DFT results

r²SCAN predicts that Ca3RuInP4 (C2/m) has a volume of 22.1 Å³ per atom.

r²SCAN+rVV10 gives the 1T-iron ditelluride(0001) surface a surface energy of 0.29 J/m².

r²SCAN predicts that germanium disulphide (GeS2) (F222) has a formation energy of -0.35 eV per atom. Experimentally, GeS2 (P21/c) has a formation enthalpy of -125 kJ/mol (at 298 K, by fluorine bomb calorimetry).

r²SCAN+U+rVV10 predicts that Mn3C6N8S3 (P-6) has a magnetisation with spins free to turn of 0.00 T and a lead of the lowest order, collinear or not, over parallel spins of 77 meV per magnetic atom.

r²SCAN gives the Ba4Mn2Ti2O11(100) surface (P42/mmc) a surface energy of 1.00 J/m².

r²SCAN+rVV10 predicts that Li2Ca5As2S3 (R-3m) has a formation energy of -1.82 eV per atom.

r²SCAN+U gives ZrTi2O5 (P21/c) a density of 4.96 g/cm³ and an energy above competing phases of 26 meV/atom.

r²SCAN gives L21 Co2CrSi a net magnetic moment of 1.00 μB per atom.

r²SCAN gives ScPt (Cmcm) a formation energy of -1.28 eV per atom. Experimentally, ScPt (Pm-3m) has a formation enthalpy of -209.6 kJ/mol.

r²SCAN predicts that ScGa3N4 (P3m1) has a formation energy of -0.90 eV per atom.

r²SCAN gives SrTi2H6 (Pnma) a formation energy of -0.52 eV per atom.

r²SCAN predicts that NaLi2B3C3 (Pnma) has a calculated band gap of 1.23 eV.